First-principles data

1. Hf3Pt [Pm-3n]: RPA@r²SCAN ΔHf -0.51 eV/atom
2. SnPbCd2Br4I4 [P-1], under biaxial strain of +1.5% in the (100) plane: HSE06 theoretical direct gap Eg,dir 3.200 eV, direction-averaged hole mass mh (harmonic mean) 1.169 m0
3. RuPdP [F-43m]: HSE06 c44 52.02 GPa, Hill-averaged Poisson ratio 0.334, longitudinal sound speed in the polycrystalline material 6.196 km s⁻¹, transverse sound velocity vt of the polycrystalline aggregate 3.094 km s⁻¹, Debye temperature (elastic) 428.3 K
4. HfMoS2Te2 [P-6m2]: LDA volume 22.0 A^3/atom
5. SrAuAs [P-6m2]: TM volume 24.4 A^3/atom
6. Mg2SnS4 [I-42m]: PBEsol volume 24.9 A^3/atom
7. TiMo3S2Se6 [P3m1]: vdW-DF-cx (remark: doubtful: it includes the strain energy of another functional's geometry) ΔHf -0.86 eV/atom
8. Zr3NbAl2N2 [P3m1]: PET-MAD-S 1.6 (machine-learned potential) bulk elastic modulus 149 GPa
9. CrRu2ZnCd [Pmmn]: PET-OMat-S (machine-learned potential) volume 15.2 A^3/atom
10. ZrFe2Ge [Fm-3m]: M06-SX average electron effective mass 0.51 m0
11. Y2Pt3PdAl2 [P3m1]: MACE-MPA-0 (machine-learned potential) c44 50.25 GPa, Hill-averaged Poisson ratio 0.307, longitudinal sound speed in the polycrystalline material 4.221 km s⁻¹, transverse sound velocity vt of the polycrystalline aggregate 2.226 km s⁻¹, Debye temperature (elastic) 276.8 K
12. Mn3CoFe6Ni6 [I4mm], -1.5% [001] uniaxial strain: r2SCAN magnetic moment 2.10 Bohr magnetons per atom
13. TaSe2 [Fmm2]: rVV10 volume 23.1 A^3/atom; vs lab value: TaSe2 (P63/mmc): volume 21.75 Å³/atom (diffraction)
14. Cu3In [Pmmn]: HSE06 mean density of states in a window of roughly ±0.2 eV centred on EF 0.282 states/eV per atom
15. Bi3ScS3Te3 [Pm]: HSE06 theoretical direct gap Eg,dir 1.575 eV
16. Nb2WCo4Ag [Pmmm], +1.5% uniaxial strain along [100]: r2SCAN volume 13.4 A^3/atom